Computed values

MACE-MPA-0+D3(BJ) (machine-learned potential) predicts that NaAgIn2S4 (I-4) has a wavenumber of the lowest-lying optical phonon at the Brillouin zone centre (negative if imaginary) of 45.87 cm^-1.

PBEsol predicts that half-Heusler TaRhSn (+4.5% isotropic strain within the (001) plane) has a cell volume per atom of 20.1 Å^3/atom.

SevenNet-l3i5 (machine-learned potential) gives V₅Pt (#65) a ΔHf of -0.22 eV/atom.

LDA predicts that stannite Cu₂ZnSnS₄ has a ΔHf of -0.57 eV/atom. As measured, Cu2ZnSnS4 (I-4) has a formation enthalpy of -467.6 kJ/mol, or -0.6058 eV/atom.

PET-OMat-S (machine-learned potential) predicts that Y₆InGa₂P₃ (#12) has a B0 of 62 GPa.

RPA@r2SCAN gives In3P2 (P-3m1) a ΔHf of 0.04 eV/atom.

r2SCAN gives CsK2TlCl4 (P2/m) (remark: without LO-TO splitting) a highest phonon wavenumber at q = 0 (without LO–TO splitting) of 156 cm^-1.

SevenNet-0 (machine-learned potential) predicts that PbNbP₂O₈ (#12) (remark: without LO-TO splitting) has a highest phonon wavenumber at q = 0 (without LO–TO splitting) of 1083 cm^-1.

HSE06 gives FePt₂Ni (#123) (uniaxially strained by -2.25% along [001], zero transverse strain) a calculated E_gap of 0.00 eV.

HSE06+D3(BJ) predicts that SiGeO₄ (#88) has a calculated E_gap of 5.55 eV.

PET-OMat-S (machine-learned potential) gives Ca₂Zn₃CdGa₂Al₂ (#5) a B0 of 53 GPa.

r2SCAN predicts that In₇As₅Sb₂ (#119) has a ΔHf of -0.33 eV/atom.